HISS predicts that the (100) surface of ZrTiCu (space group P4/nmm) (7.6 Å film) has a calculated energy band gap of 0.00 eV.

rev-vdW-DF2 gives monoclinic SnPtS₂Se₂ (space group C2/m) a calculated energy band gap of 0.36 eV.

BEEF-vdW predicts that tetragonal TiNb₂Mo₃ (space group P4/mmm) has a calculated energy band gap of 0.00 eV.

PBEsol+SOC gives a tetragonal LaCoGeN(100) slab (space group P4/nmm) (3.8 Å film) a calculated energy band gap of 0.00 eV.

HSE06 gives a slab cut parallel to the (112̄0) plane of Y₄C₂Te (about 7 Å thick (on the ordered crystal's own axes), with Se for the outermost Te) a calculated energy band gap of 0.00 eV.

mBEEF gives monoclinic OsHBr₆ (space group C2/m) a calculated energy band gap of 0.54 eV.

PBEsol gives orthorhombic Pb₃SeTe₂ (space group Pmmn) a calculated energy band gap of 0.42 eV.

HSE06 gives the (100) surface of La5SiTe4 (space group I4/m) (10.0 Å film) a calculated energy band gap of 0.00 eV.

PBEsol predicts that cubic Cr₃Sn (space group Pm3̄n) has a calculated energy band gap of 0.00 eV.

HSE06 predicts that an orthorhombic Si₃C₂Ge(100) slab (space group Pmn2₁) (9.3 Å film) has a calculated energy band gap of 0.68 eV.

r2SCAN+SOC predicts that a tetragonal TaAl₆(101) slab (space group I4/mmm) (8.4 Å film) has a calculated energy band gap of 0.00 eV.

TM predicts that a tetragonal GaAl₂N₃(100) slab (space group I4̄m2) (6.3 Å film) has a calculated energy band gap of 2.23 eV. As measured, GaAl2N3 (alloy, P63mc) has a band gap of 4.87 eV (film, optical transmittance and reflectance).

WC gives the (11-20) surface of CsLiTeCl6 (space group P312) (6.6 Å film) a calculated energy band gap of 1.45 eV.

HSE06 gives an orthorhombic Ga₂STe₂(100) slab (space group Imm2) (10.3 Å film) a calculated energy band gap of 2.31 eV.

HSE06 predicts that the (11-20) surface of In4N3As (space group P3m1) (7.3 Å film) has a calculated energy band gap of 0.68 eV.

HISS gives the (010) surface of Ba2AuCu (space group Amm2) (9.1 Å film) a calculated energy band gap of 0.00 eV.

r2SCAN+SOC predicts that an orthorhombic Ba₃Sr₂Pd(010) slab (space group Immm) (9.3 Å film) has a calculated energy band gap of 0.00 eV.

LDA gives an orthorhombic Ru₄Ni(010) slab (space group Immm) (5.5 Å film) a calculated energy band gap of 0.00 eV.

HSEsol gives the (110) surface of B-Ta2O5 (space group C2/c) (9.1 Å film) a calculated energy band gap of 4.41 eV. Experimentally, bulk Ta2O5 (Amm2) has a band gap of 4.0 eV (powder, diffuse reflectance).

HSE06 gives tetragonal RbMgP (space group P4/nmm) a calculated energy band gap of 2.28 eV.

PBEsol gives orthorhombic Hf₈Sb₃As (space group Amm2) a calculated energy band gap of 0.00 eV.

r2SCAN predicts that the (100) surface of In2AsSb (space group P4/nmm) (8.5 Å film) has a calculated energy band gap of 0.00 eV. Experiment gives InAs0.50Sb0.50 (alloy, zinc blende, F-43m) a band gap of 0.11 eV (film, 5 K, magneto-infrared transmission).

BLYP predicts that tetragonal VSn (space group I4/mmm) has a calculated energy band gap of 0.00 eV.

HSE12 predicts that a slab cut parallel to the (001) plane of IrSbAs (about 9 Å thick (on the ordered crystal's own axes), with Bi for the outermost As) has a calculated energy band gap of 0.00 eV.

HISS+SOC gives a tetragonal MgLa₂N₂(110) slab (space group I4/mmm) (10.6 Å film) a calculated energy band gap of 0.00 eV.

HSE06 gives a rhombohedral TiAu₃Zn₃(0001) slab (space group R3̄) (12.0 Å film) a calculated energy band gap of 0.00 eV.

optB88-vdW gives orthorhombic La₂GeS₅ (space group Pbam) a calculated energy band gap of 0.00 eV.

HISS predicts that a monoclinic In₅Sn₆(110) slab (space group C2/m) (16.2 Å film) has a calculated energy band gap of 0.00 eV.

HSE06 predicts that a rhombohedral SrNiCuSi(112̄0) slab (space group R3m) (4.0 Å film) has a calculated energy band gap of 0.00 eV.

PBEsol predicts that monoclinic Ag₂Al₂STe₃ (space group C2) has a calculated energy band gap of 1.09 eV.

r2SCAN gives triclinic GaB₄AsP₃Sb (space group P1) a calculated energy band gap of 1.17 eV.

N12-SX predicts that the (100) surface of SrTe2 (space group I4/mcm) (3.5 Å film) has a calculated energy band gap of 1.61 eV.